Computed values

HSE06 gives CoSb₂O₆ (#162) (remark: not the ground state) a highest spin moment of any atom of 2.774 μ_B. In experiments on CoSb2O6 (P42/mnm), the ordered moment is 3.3 μB (powder, for Co, neutron diffraction).